DFT results

Q: What does r2SCAN+rVV10 give for Cu3Ni2 in P-3m1, No. 164?
A: The ΔHf is 0.3 eV atom⁻¹.

Q: What does GFN1-xTB (tight binding) give for dhcp palladium in P6_3/mmc, No. 194 (+1.6% uniaxial strain along [11-20], other dimensions held)?
A: The E(ε) − E(0) is 2.474 meV atom⁻¹ and the longitudinal stress in uniaxial tension (+) or compression (−) is 2.438 GPa.

Task: estimate the r2SCAN+D3(BJ) result for ordered BaGa0.5Al0.5 in R3m, No. 160 (remark: without LO-TO splitting).
Answer: highest optical phonon frequency at Γ 296 cm⁻¹

Task: estimate the r2SCAN result for R-Nb2O5 in C2/m.
Answer: V/N 14 Å3/atom
Measurements on it find a volume of 14.64 Å³/atom (diffraction).

Task: estimate the PET-OMAD-S (machine-learned potential) result for In5P2As2Sb in Imm2.
Answer: Voigt–Reuss–Hill shear modulus 24.44 GPa, E_Hill 63.71 GPa, polycrystalline Poisson's ratio ν (Hill average) 0.303, Vickers hardness predicted by an empirical model 3.691 GPa, polycrystalline longitudinal sound velocity 4.022 km s⁻¹ and polycrystalline shear wave velocity 2.138 km s⁻¹

Q: What does PET-MAD-S 1.6 (machine-learned potential) give for zinc-blende AlAs in F-43m (+4.5% shear strain between [001] and [110])?
A: The directionally averaged lattice thermal conductivity κL at 300 K is 93.17 W/mK and the isotropic average of the lattice thermal conductivity tensor at 300 K in the absence of isotopic disorder is 93.17 W/mK.
When unstrained AlAs (zincblende, F-43m) is measured, the thermal conductivity is 91 W/(m K) (298 K).

Q: What does HSE06 give for lithium niobate-type magnesium titanate (-1% biaxial strain in the (10-10) plane)?
A: The calculated minimum direct band gap is 5.332 eV, the E(ε) − E(0) is 2.339 meV atom⁻¹ and the ⟨σ∥⟩ (tension positive) is -3.373 GPa.
Measurements on unstrained MgTiO3 (R-3) find a band gap of 3.7 eV (298 K).

Task: estimate the HSE06 result for GaAu in Pnma, No. 62 (remark: doubtful: it relaxed to a cell whose proportions differ from the given one's by over 8%).
Answer: density of electronic states g(E) within roughly 0.2 eV on either side of the Fermi level 0.233 states/eV per atom

Q: What does HSE06 give for Hg3La2Ca in P4/mmm, No. 123 (remark: without LO-TO splitting)?
A: The highest optical phonon frequency at Γ is 151 cm⁻¹.

Q: What does HSE06 give for gamma-triphosphorus pentanitride?
A: The calculated minimum direct band gap is 4.887 eV.

Task: estimate the Hartree-Fock result for Ga2PbCaO5 in Cm, No. 8.
Answer: calculated energy band gap 9.2 eV

Task: estimate the r2SCAN result for Mo3Nb5 in P4/mmm, No. 123 (+2% biaxial strain in the (100) plane, other dimensions held).
Answer: lowest ω_opt(Γ) (< 0 if imaginary) 34.50 cm⁻¹

Task: estimate the DD-r2SCANH result for Sc2Bi2SrO7 in R32, No. 155.
Answer: calculated energy band gap 5.8 eV

Q: What does r2SCAN+D3(BJ) give for KB2NbO6 in R-3?
A: The mean electronic dielectric constant ε∞ is 3.421, the directionally averaged long-wavelength refractive index is 1.849 and the birefringence (ne − no) is -0.324.

Task: estimate the MS0 result for TaZr2TiN2 in Amm2 (remark: doubtful: it includes the strain energy of another functional's geometry).
Answer: ΔHf -1.2 eV atom⁻¹

Task: estimate the PBEsol result for Ba3SrZn4O8 in Pm.
Answer: bulk modulus 102 GPa